DFT results

CsCdCo2Cl8 [P-1] was studied in r2SCAN+U+rVV10, where its minimum Co–Cl interatomic distance equals 2.21 Å, its minimum Cd–Cl interatomic distance equals 2.61 Å and its minimum Cs–Cl interatomic distance equals 3.60 Å.
AuI (gold(I) iodide) [P42/ncm] was studied in r2SCAN+rVV10, where its pressure coefficient of the band gap dE_g/dP equals -201 meV/GPa, its calculated band-gap deformation potential dE_g/d ln V equals 3.58 eV, its calculated dE_g^dir/d ln V equals 1.61 eV and its incompressibility K equals 17.8 GPa. Experimentally, it has a bulk modulus of 18.1 GPa (295 K, synchrotron powder XRD in a diamond-anvil cell to 3.3 GPa).